First-principles data

Q: What does PBE+D3(BJ) give for InGa3Te4 (space group P3m1)?
A: The theoretical lowest direct bandgap is 0.247 eV.

Q: What does PBEsol give for cubic potassium orthostannate (space group P4̄3m)?
A: The CBM effective mass is 0.45 m₀.

Task: estimate the PBEsol result for tetragonal O₅RuW (space group P4/mmm).
Answer: formation enthalpy -1.38 eV per atom

Task: estimate the PBE+U result for CoMnO3 (space group R-3).
Answer: largest local spin magnetic moment μ_spin 3.070 μ_B

Task: estimate the LDA result for orthorhombic BrClTi (space group Imma) (remark: doubtful).
Answer: direction-averaged hole mass m_h (harmonic mean) 2.706 m₀

Q: What does PBE give for orthorhombic AsGa₂Sb (space group Pmm2)?
A: The lattice constant a is 4.237 Å, the cell length b is 12.75 Å, the c-axis lattice parameter is 5.951 Å, the crystallographic density D_x is 5.207 g/cc, the average nearest-neighbor distance is 2.551 Å and the d_min(As–first shell) is 2.501 Å.

Task: estimate the PBE0@PBE result for tetragonal BaHf₄O₁₂PbSr₂ (space group I4/mmm) (+0.5% biaxial strain in the (001) plane).
Answer: theoretical lowest direct bandgap 6.014 eV

Q: What does LDA (VWN) give for tetragonal GeMoSi (space group I4mm) (-1% biaxial strain in the (001) plane)?
A: The theoretical E_g is 0.00 eV.

Task: estimate the PBE result for hexagonal SbSi (space group P6̄m2).
Answer: electronic DOS in a window of about ±0.2 eV centered on the Fermi energy 0.511 states/eV per atom and average Fermi velocity 12.46 10⁵ m/s

Q: What does PET-OMat-S+D3(BJ) (machine-learned potential) give for triclinic As₂In₃Sb (space group P1) (+1.5% biaxial strain in the (010) plane)?
A: The E_strain is 3.763 meV per atom and the average in-plane stress (σ_xx + σ_yy)/2 (tensile > 0) is 1.299 GPa.

Q: What does r2SCAN give for half-Heusler ScPtSb (space group F-43m)?
A: The volume per atom is 21.4 Å^3/atom.

Task: estimate the PBE result for orthorhombic BRe₃ (space group Cmcm) (+3% uniaxial strain along [010]).
Answer: volume per atom 12.7 Å^3/atom
When unstrained BRe3 (Cmcm) is measured, the volume is 12.21 Å³/atom (diffraction).

Q: What does PBE+D3(BJ) give for TaReSe4 (space group P-6m2) (at 1 GPa)?
A: The electronic DOS in a window of about ±0.2 eV centered on the Fermi energy is 0.782 states/eV per atom.

Q: What does PET-MAD-S 1.6 (machine-learned potential) give for rhombohedral C₃GeSi₆ (space group R3m)?
A: The volume per atom is 13.9 Å^3/atom.

Q: What does PBEsol give for cubic Al₄CdMgO₈ (space group F4̄3m)?
A: The formation enthalpy is -2.77 eV per atom.

Q: What does HSEsol give for trigonal P₂PbSi (space group P3m1) (-0.8% biaxial strain in the (0001) plane)?
A: The theoretical E_g is 0.60 eV.

Task: estimate the GW (G0W0 from PBE) result for GeSiO4 (space group Cmmm) (-0.75% biaxial strain in the (001) plane).
Answer: theoretical lowest direct bandgap 5.058 eV

Task: estimate the PBEsol result for D022 niobium trialuminide (space group I4/mmm) (+0.75% shear strain between [110] and [001]).
Answer: lowest q = 0 optical phonon frequency ν_opt (minus sign if imaginary) 173.9 cm-1

Task: estimate the PBEsol result for cubic F₆HgRb₂W (space group Fm3̄m).
Answer: volume per atom 22.4 Å^3/atom

Task: estimate the PET-OMAD-S (machine-learned potential) result for orthorhombic AsCuK₂ (space group Cmcm) (-1.5% biaxial strain in the (001) plane).
Answer: volume per atom 26.5 Å^3/atom

Task: estimate the non-SCC DFTB+LJ (tight binding) result for a two-dimensional (2D) nanosheet of molybdenum disulfide.
Answer: lowest q = 0 optical phonon frequency ν_opt (minus sign if imaginary) 480.0 cm-1

Q: What does PBEsol give for CdZnW2O8 (space group P2) (-1.5% biaxial strain in the (010) plane)?
A: The volume per atom is 11.7 Å^3/atom.

Task: estimate the PBE0@PBE result for orthorhombic KLiO₆Ta₂ (space group Pmm2) (+1.6% uniaxial strain along [010]).
Answer: theoretical E_g 4.58 eV

Q: What does PBEsol give for rhombohedral CNZr₃ (space group R3̄) (-1% biaxial strain in the (0001) plane)?
A: The relative change in the (0001) interplanar spacing is 0.707 %.